Simulation summary

Within PET-MAD-S 1.6 (machine-learned potential), PdCuInBi (P3m1) is found to have a Voigt–Reuss–Hill shear modulus of 21.08 GPa, an isotropic Young's modulus in the Voigt–Reuss–Hill (VRH) scheme of 58.37 GPa, a c11 of 101.1 GPa, a c12 of 82.20 GPa, a c13 of 66.79 GPa and a c33 of 125.5 GPa.
Within PET-MAD-S 1.6 (machine-learned potential), Cs2Na2TeS (P4mm) (1 + 1 superlattice) is found to have a Voigt–Reuss–Hill shear modulus of 10.16 GPa, an isotropic Young's modulus in the Voigt–Reuss–Hill (VRH) scheme of 25.75 GPa, a highest Γ-point phonon frequency of the simulation cell of 204.5 cm^-1, a polycrystalline Poisson's ratio ν (Hill average) of 0.267, a polycrystalline longitudinal sound velocity of 2.921 km s⁻¹ and a shear sound speed (polycrystalline) of 1.646 km s⁻¹.
Al2LaBaSi2 (No. 183) (1 + 1 superlattice) was studied in PET-OMAD-S (machine-learned potential), where its Voigt–Reuss–Hill shear modulus equals 32.75 GPa, its isotropic Young's modulus in the Voigt–Reuss–Hill (VRH) scheme equals 80.64 GPa and its highest Γ-point phonon frequency of the simulation cell equals 396.8 cm^-1.
Zr4C2SeS (No. 164) (2 + 2 superlattice) was studied in MACE-MPA-0 (machine-learned potential), where its Voigt–Reuss–Hill shear modulus equals 98.72 GPa, its isotropic Young's modulus in the Voigt–Reuss–Hill (VRH) scheme equals 245.8 GPa, its polycrystalline Poisson's ratio ν (Hill average) equals 0.245, its polycrystalline longitudinal sound velocity equals 6.724 km s⁻¹, its shear sound speed (polycrystalline) equals 3.909 km s⁻¹ and its Debye temperature from elastic wave velocities equals 511.8 K.
TiHfSiGe (No. 6) was studied in PET-MAD-S 1.6 (machine-learned potential), where its Voigt–Reuss–Hill shear modulus equals 80.38 GPa, its isotropic Young's modulus in the Voigt–Reuss–Hill (VRH) scheme equals 199.9 GPa, its polycrystalline Poisson's ratio ν (Hill average) equals 0.243, its polycrystalline longitudinal sound velocity equals 5.363 km s⁻¹, its shear sound speed (polycrystalline) equals 3.124 km s⁻¹ and its Debye temperature from elastic wave velocities equals 405.4 K.
Ni2Pt2Co2FeMn (No. 123) (2 + 2 superlattice) was studied in PET-OMat-S (machine-learned potential), where its Voigt–Reuss–Hill shear modulus equals 86.99 GPa, its isotropic Young's modulus in the Voigt–Reuss–Hill (VRH) scheme equals 224.4 GPa, its c11 equals 260.2 GPa, its c12 equals 135.1 GPa, its c13 equals 149.7 GPa and its c33 equals 217.6 GPa.
Within PET-MAD-S 1.6 (machine-learned potential), Cd4S2TeSe (Pm) (1 + 1 superlattice) is found to have a Voigt–Reuss–Hill shear modulus of 14.55 GPa, an isotropic Young's modulus in the Voigt–Reuss–Hill (VRH) scheme of 39.78 GPa, a polycrystalline Poisson's ratio ν (Hill average) of 0.367, a polycrystalline longitudinal sound velocity of 3.630 km s⁻¹, a shear sound speed (polycrystalline) of 1.665 km s⁻¹ and a Debye temperature from elastic wave velocities of 182.9 K.
Within MACE-MPA-0 (machine-learned potential), Ni2PtFe (No. 25) is found to have a Voigt–Reuss–Hill shear modulus of 96.10 GPa, an isotropic Young's modulus in the Voigt–Reuss–Hill (VRH) scheme of 250.6 GPa, a highest Γ-point phonon frequency of the simulation cell of 249.3 cm^-1, a polycrystalline Poisson's ratio ν (Hill average) of 0.304, a polycrystalline longitudinal sound velocity of 5.284 km s⁻¹ and a shear sound speed (polycrystalline) of 2.806 km s⁻¹.
Sc2CsCAs (No. 99) was studied in PET-OMAD-S (machine-learned potential), where its Voigt–Reuss–Hill shear modulus equals 13.06 GPa, its isotropic Young's modulus in the Voigt–Reuss–Hill (VRH) scheme equals 34.62 GPa, its c11 equals 77.83 GPa, its c12 equals 39.77 GPa, its c13 equals 12.56 GPa and its c33 equals 40.25 GPa.
Within EAM (force field), Ni2Fe (No. 187) is found to have a Voigt–Reuss–Hill shear modulus of 54.44 GPa, an isotropic Young's modulus in the Voigt–Reuss–Hill (VRH) scheme of 144.8 GPa, a c11 of 246.8 GPa, a c12 of 145.4 GPa, a c13 of 64.67 GPa and a c33 of 247.3 GPa.
TiWAlC (P63mc) was studied in PET-OMAD-S (machine-learned potential), where its Voigt–Reuss–Hill shear modulus equals 114.8 GPa, its isotropic Young's modulus in the Voigt–Reuss–Hill (VRH) scheme equals 281.2 GPa, its c11 equals 306.0 GPa, its c12 equals 95.14 GPa, its c13 equals 106.3 GPa and its c33 equals 308.5 GPa.
MgCd2ZnTe4 (Cm) was studied in PET-OMat-S (machine-learned potential), where its Voigt–Reuss–Hill shear modulus equals 14.22 GPa, its isotropic Young's modulus in the Voigt–Reuss–Hill (VRH) scheme equals 37.69 GPa, its polycrystalline Poisson's ratio ν (Hill average) equals 0.326, its polycrystalline longitudinal sound velocity equals 3.310 km s⁻¹, its shear sound speed (polycrystalline) equals 1.683 km s⁻¹ and its Debye temperature from elastic wave velocities equals 173.2 K.
TaAsP (P2/c) (2 + 2 superlattice) was studied in PET-OMAD-S (machine-learned potential), where its Voigt–Reuss–Hill shear modulus equals 91.26 GPa and its isotropic Young's modulus in the Voigt–Reuss–Hill (VRH) scheme equals 227.1 GPa.
HfZrCN (No. 123) was studied in MACE-MPA-0 (machine-learned potential), where its Voigt–Reuss–Hill shear modulus equals 187.4 GPa, its isotropic Young's modulus in the Voigt–Reuss–Hill (VRH) scheme equals 460.1 GPa, its c11 equals 537.7 GPa, its c12 equals 192.8 GPa, its c13 equals 126.3 GPa and its c33 equals 564.9 GPa.
Within SevenNet-l3i5 (machine-learned potential), MnCoPdNi (Pmmm) is found to have a Voigt–Reuss–Hill shear modulus of 64.77 GPa, an isotropic Young's modulus in the Voigt–Reuss–Hill (VRH) scheme of 168.1 GPa, a highest Γ-point phonon frequency of the simulation cell of 249.9 cm^-1, a polycrystalline Poisson's ratio ν (Hill average) of 0.298, a polycrystalline longitudinal sound velocity of 4.969 km s⁻¹ and a shear sound speed (polycrystalline) of 2.666 km s⁻¹.
Within PET-MAD-S 1.6 (machine-learned potential), Cd2PCl (No. 156) is found to have a Voigt–Reuss–Hill shear modulus of 8.38 GPa, an isotropic Young's modulus in the Voigt–Reuss–Hill (VRH) scheme of 23.21 GPa, a c11 of 68.09 GPa, a c12 of 42.62 GPa, a c13 of 16.36 GPa and a c33 of 38.98 GPa.
Within PET-MAD-S 1.6 (machine-learned potential), Cs2SnBr3Cl3 (R3m) (1 + 1 superlattice) is found to have a Voigt–Reuss–Hill shear modulus of 5.13 GPa, an isotropic Young's modulus in the Voigt–Reuss–Hill (VRH) scheme of 13.32 GPa, a highest Γ-point phonon frequency of the simulation cell of 286.3 cm^-1, a polycrystalline Poisson's ratio ν (Hill average) of 0.299, a polycrystalline longitudinal sound velocity of 2.136 km s⁻¹ and a shear sound speed (polycrystalline) of 1.145 km s⁻¹.
zinc-blende AlP (F-43m) was studied in GFN1-xTB (tight binding), where its Voigt–Reuss–Hill shear modulus equals 37.89 GPa, its isotropic Young's modulus in the Voigt–Reuss–Hill (VRH) scheme equals 96.13 GPa, its c11 equals 102.5 GPa, its c12 equals 52.64 GPa, its c44 equals 50.14 GPa and its polycrystalline Poisson's ratio ν (Hill average) equals 0.269.
Within MACE-MPA-0 (machine-learned potential), Mn3Fe3SnGe (P-6m2) (1 + 1 superlattice) is found to have a Voigt–Reuss–Hill shear modulus of 48.89 GPa, an isotropic Young's modulus in the Voigt–Reuss–Hill (VRH) scheme of 123.9 GPa, a c11 of 168.4 GPa, a c12 of 79.48 GPa, a c13 of 34.56 GPa and a c33 of 168.9 GPa.
Nb4AsP3 (No. 8) was studied in MACE-MPA-0 (machine-learned potential), where its Voigt–Reuss–Hill shear modulus equals 104.5 GPa, its isotropic Young's modulus in the Voigt–Reuss–Hill (VRH) scheme equals 267.5 GPa, its polycrystalline Poisson's ratio ν (Hill average) equals 0.280, its polycrystalline longitudinal sound velocity equals 6.989 km s⁻¹, its shear sound speed (polycrystalline) equals 3.863 km s⁻¹ and its Debye temperature from elastic wave velocities equals 508.6 K.
Within MACE-MPA-0 (machine-learned potential), Co2NiMnY2 (No. 53) (2 + 2 superlattice) is found to have a Voigt–Reuss–Hill shear modulus of 37.05 GPa, an isotropic Young's modulus in the Voigt–Reuss–Hill (VRH) scheme of 99.01 GPa, a polycrystalline Poisson's ratio ν (Hill average) of 0.336, a polycrystalline longitudinal sound velocity of 4.571 km s⁻¹, a shear sound speed (polycrystalline) of 2.271 km s⁻¹ and a Debye temperature from elastic wave velocities of 302.6 K.
Ti2Hf2CN (No. 3) (2 + 2 superlattice) was studied in PET-OMAD-S (machine-learned potential), where its Voigt–Reuss–Hill shear modulus equals 95.29 GPa and its isotropic Young's modulus in the Voigt–Reuss–Hill (VRH) scheme equals 237.3 GPa.
VWO4 (No. 30) was studied in PET-OMat-S (machine-learned potential), where its Voigt–Reuss–Hill shear modulus equals 64.11 GPa, its isotropic Young's modulus in the Voigt–Reuss–Hill (VRH) scheme equals 172.5 GPa, its highest Γ-point phonon frequency of the simulation cell equals 726.9 cm^-1, its polycrystalline Poisson's ratio ν (Hill average) equals 0.345, its polycrystalline longitudinal sound velocity equals 6.124 km s⁻¹ and its shear sound speed (polycrystalline) equals 2.976 km s⁻¹.
Within SevenNet-l3i5 (machine-learned potential), PtPdTe2Se2 (No. 156) (1 + 1 superlattice) (remark: doubtful: it relaxed to a cell whose proportions differ from the given one's by over 8%) is found to have a Voigt–Reuss–Hill shear modulus of 11.92 GPa, an isotropic Young's modulus in the Voigt–Reuss–Hill (VRH) scheme of 31.73 GPa, a c11 of 69.70 GPa, a c12 of 31.11 GPa, a c13 of 24.51 GPa and a c33 of 26.35 GPa.
Within PET-OMat-S (machine-learned potential), CaLaPbSn5 (Pmm2) (1 + 1 superlattice) is found to have a Voigt–Reuss–Hill shear modulus of 19.24 GPa, an isotropic Young's modulus in the Voigt–Reuss–Hill (VRH) scheme of 50.74 GPa, a highest Γ-point phonon frequency of the simulation cell of 160.7 cm^-1, a polycrystalline Poisson's ratio ν (Hill average) of 0.319, a polycrystalline longitudinal sound velocity of 3.160 km s⁻¹ and a shear sound speed (polycrystalline) of 1.630 km s⁻¹.
MoTaAs2 (No. 11) was studied in PET-MAD-S 1.6 (machine-learned potential), where its Voigt–Reuss–Hill shear modulus equals 66.76 GPa, its isotropic Young's modulus in the Voigt–Reuss–Hill (VRH) scheme equals 172.3 GPa and its highest Γ-point phonon frequency of the simulation cell equals 264.3 cm^-1.
Within MACE-MPA-0 (machine-learned potential), LaYH2O4 (P-1) (2 + 2 superlattice) is found to have a Voigt–Reuss–Hill shear modulus of 44.36 GPa, an isotropic Young's modulus in the Voigt–Reuss–Hill (VRH) scheme of 115.4 GPa, a polycrystalline Poisson's ratio ν (Hill average) of 0.301, a polycrystalline longitudinal sound velocity of 5.649 km s⁻¹, a shear sound speed (polycrystalline) of 3.014 km s⁻¹ and a Debye temperature from elastic wave velocities of 432.1 K.
rutile TiO2 was studied in rigid-ion Morse (force field), where its Voigt–Reuss–Hill shear modulus equals 131.7 GPa, its isotropic Young's modulus in the Voigt–Reuss–Hill (VRH) scheme equals 331.0 GPa, its c11 equals 348.0 GPa, its c12 equals 160.4 GPa, its c13 equals 144.8 GPa and its c33 equals 456.6 GPa. In the lab, it shows a shear modulus of 111.5 GPa (rutile, polycrystal, 298 K), a Young's modulus of 283 GPa (rutile, ceramic), a C11 of 267.4 GPa (rutile, single crystal), a C12 of 176 GPa (rutile, single crystal, 293 K), a C13 of 147 GPa (single crystal, 300 K) and a C33 of 483.95 GPa (rutile, single crystal, 298 K).
V2Cs2I3Br3 (No. 164) (2 + 2 superlattice) was studied in PET-OMat-S+D3(BJ) (machine-learned potential) (remark: not the ground state), where its Voigt–Reuss–Hill shear modulus equals 6.25 GPa, its isotropic Young's modulus in the Voigt–Reuss–Hill (VRH) scheme equals 16.54 GPa, its polycrystalline Poisson's ratio ν (Hill average) equals 0.323, its polycrystalline longitudinal sound velocity equals 2.265 km s⁻¹, its shear sound speed (polycrystalline) equals 1.159 km s⁻¹ and its Debye temperature from elastic wave velocities equals 117.9 K.
Within Stillinger-Weber (force field), Hg2Cd2S3Se (No. 38) (1 + 1 superlattice) is found to have a Voigt–Reuss–Hill shear modulus of 30.14 GPa, an isotropic Young's modulus in the Voigt–Reuss–Hill (VRH) scheme of 77.71 GPa and a highest Γ-point phonon frequency of the simulation cell of 359.2 cm^-1.
Within SevenNet-l3i5 (machine-learned potential), Ta4GeSi7 (Imm2) is found to have a Voigt–Reuss–Hill shear modulus of 86.61 GPa, an isotropic Young's modulus in the Voigt–Reuss–Hill (VRH) scheme of 231.9 GPa, a highest Γ-point phonon frequency of the simulation cell of 422.6 cm^-1, a polycrystalline Poisson's ratio ν (Hill average) of 0.339, a polycrystalline longitudinal sound velocity of 6.160 km s⁻¹ and a shear sound speed (polycrystalline) of 3.044 km s⁻¹.
CoRhCr2 (No. 225) was studied in PET-OMat-S (machine-learned potential), where its Voigt–Reuss–Hill shear modulus equals 87.35 GPa, its isotropic Young's modulus in the Voigt–Reuss–Hill (VRH) scheme equals 232.2 GPa, its c11 equals 296.0 GPa, its c12 equals 192.3 GPa, its c44 equals 123.9 GPa and its highest Γ-point phonon frequency of the simulation cell equals 238.1 cm^-1.